DFT results

Calculations on K2Te (Fm-3m) with PBE+D3(BJ) yield a volume per atom of 44.0 Å³ per atom. Measurements on K2Te (Fm-3m) find a volume of 45.15 Å³/atom (diffraction).